Simulation summary

fergusonite TaYO₄ [C2/c, No. 15] by SevenNet-0+D3(BJ) (machine-learned potential) → ΔEf -3.35 eV atom⁻¹ [observed: formation enthalpy = -2067 kJ/mol, or -3.571 eV/atom (powder, 298 K, oxide melt solution calorimetry)]
Zn₅MgS₄Te₂ [R3, No. 146] by DFT (PBEsol) → min. optical phonon freq. at Γ (imag. as negative) 58.03 1/cm, average electronic part of the relative permittivity 6.609, polarization-averaged long-wavelength refractive index 2.571
wolframite WNiO₄, -2% biaxial strain in the (010) plane by DFT (r2SCAN) → calculated band gap 1.60 eV [observed: unstrained WNiO4 (wolframite, P2/c): band gap = 2.97 eV]
AlHg₂CuSe₄ [I-42m, No. 121] by hybrid DFT (HSE06) → calculated direct gap Eg,dir 0.857 eV
LiCs₂SbCl₆ [Fm-3m, No. 225] by hybrid DFT (HSE06) → calculated direct gap Eg,dir 4.155 eV, VRH shear modulus G 9.74 GPa, Young's modulus E in the Hill approximation 25.07 GPa, C11 28.79 GPa, C12 15.03 GPa, C44 12.30 GPa
CaCd [Pnma] by PET-MAD-S 1.6 (machine-learned potential) (remark: doubtful: it relaxed to a cell whose proportions differ from the given one's by over 8%) → volume per atom 29.4 A^3/atom
NiPtZr₃Hf₃ [R3, No. 146] by PET-OMat-S (machine-learned potential) → ΔEf -0.30 eV atom⁻¹
Fe₄CuV₅ [P4/mmm, No. 123] by DFT (PBEsol) → ΔEf -0.08 eV atom⁻¹
Cu₈V [I4/mmm, No. 139] by rSCAN (remark: doubtful: it includes the strain energy of another functional's geometry) → ΔEf 0.09 eV atom⁻¹
SnV2S6 [C2/m], spins ferromagnetic by rev-vdW-DF2 → spin polarisation near the Fermi level 6.18 %, maximum spin magnetic moment on a single atom 0.421 μ_B
Sb3Ga2N5 [I-4m2] by SevenNet-l3i5 (machine-learned potential) → volume per atom 15.7 A^3/atom
FeRuMg₂O₆ [R3, No. 146], R3 order with 100% unlike pairs by DFT (PBEsol) (remark: doubtful) → volume per atom 10.1 A^3/atom
β-MoMgO₄, -0.75% biaxial strain in the (001) plane by DFT (r2SCAN) → calculated band gap 4.02 eV [observed: unstrained MoMgO4 (C2/m): band gap = 4.97 eV (single crystal, optical absorption edge)]
RbAuH2S2 [Pm] by SevenNet-l3i5+D3(BJ) (machine-learned potential) (remark: doubtful: it relaxed to a cell whose proportions differ from the given one's by over 8%) → K0 15 GPa
ordered SrHf₀.₅Ti₀.₅O₃ [I4/m, No. 87] by DFT (PBEsol) (remark: doubtful) → hole effective mass (harmonic mean over directions) 1.842 m_0
HfScCu2Si2 [P21/m], -2.4% biaxial strain in the (100) plane by DFT (r2SCAN) (remark: doubtful) → total energy per atom referenced to zero strain 17.80 meV per atom
Ta₂ZnO₆ [C2, No. 5], -1.2% biaxial strain in the (001) plane by LAK → calculated direct gap Eg,dir 4.750 eV [observed: unstrained Ta2ZnO6 (Pbcn): band gap = 4.36 eV]
Ga₃Pu [Pm-3m, No. 221] by DFT (PBEsol) → longitudinal sound velocity vl (polycrystalline) 4.064 km/s, polycrystalline transverse sound velocity 2.440 km/s, Debye temperature ΘD from the average sound velocity 304.2 K
Ni₂PtCo₃Fe₂ [Pmm2, No. 25] by MACE-MPA-0 (machine-learned potential) → volume per atom 12.0 A^3/atom
urea phase IV (CH₄N₂O), at 2 GPa by rVV10 (remark: doubtful) → length of lattice vector a 3.497 angstrom, unit-cell edge length b 7.222 angstrom, volumetric change -9.011 %
H2CdF4 [C2/m] by hybrid DFT (HSE06) → electron effective mass m* 0.51 m_0
SnIr₃Y₃ [Cmcm, No. 63], on the lattice of Y3Co3Sn by DFT (r2SCAN) → calculated band gap 0.00 eV
IrKCs₂O₆ [Fm-3m, No. 225] by MACE-MPA-0 (machine-learned potential) → longitudinal sound velocity vl (polycrystalline) 3.160 km/s, polycrystalline transverse sound velocity 1.609 km/s, Debye temperature ΘD from the average sound velocity 200.5 K
CuGdMg₂ [I4/mmm, No. 139] by DFT (r2SCAN) → K0 50 GPa